According to hybrid DFT (HSE06), LiFeAl2O6 (No. 12) (remark: not the ground state) has a calculated band-gap energy of 2.67 eV. At the mBEEF level, La2Zn3Al6 (No. 189) shows a calculated band-gap energy of 0.00 eV. According to MN15, La4Cs4SeS3Te4 (No. 160) has a calculated band-gap energy of 3.19 eV. According to DFT (r2SCAN), the (010) facet of Sr6N2OF3 (No. 12) (11.1 Å thick layer) has a calculated band-gap energy of 0.00 eV. At the HISS level, the (0001) facet of Co3Si2 (No. 164) (9.3 Å thick layer) shows a calculated band-gap energy of 0.00 eV. According to DFT (r2SCAN), the (11-20) facet of Ta4SnC2As (No. 187) (8.1 Å thick layer) has a calculated band-gap energy of 0.00 eV. According to rVV10, the (100) facet of Mg3ZnO4 (No. 129) (6.0 Å thick layer) has a calculated band-gap energy of 1.14 eV. According to DFT (PBEsol), the (10-10) facet of HfZr2Ru3 (No. 164) (7.9 Å thick layer) has a calculated band-gap energy of 0.00 eV. According to hybrid DFT (HSE06), IrCuS3 (No. 12) has a calculated band-gap energy of 0.00 eV. At the hybrid DFT (HSE06) level, In2AlGaS4 (C2) shows a calculated band-gap energy of 1.43 eV. At the DFT (r2SCAN) level, the (100) facet of Y4Ru3Ni (No. 139) (4.7 Å thick layer) shows a calculated band-gap energy of 0.00 eV. At the DFT (PBEsol) level, HfTa2N (No. 129) shows a calculated band-gap energy of 0.00 eV. According to hybrid DFT (HSE06), the (010) facet of FeAl (No. 74) (8.0 Å thick layer) has a calculated band-gap energy of 0.00 eV. In the lab, bulk FeAl (Pm-3m) shows a band gap of 0 eV (metallic, no gap). According to hybrid DFT (HSE06), NbGe2 (No. 181) has a calculated band-gap energy of 0.00 eV. As measured, it has a band gap of 0 eV (a metal, no gap). According to DFT (PBEsol), BaZrAs2O8 (No. 12) has a calculated band-gap energy of 3.56 eV. According to hybrid DFT (HSE06), ZnCN2 (No. 122) has a calculated band-gap energy of 4.86 eV. In the lab, ZnCN2 (I-42d) shows a band gap of 4.32 eV (indirect gap).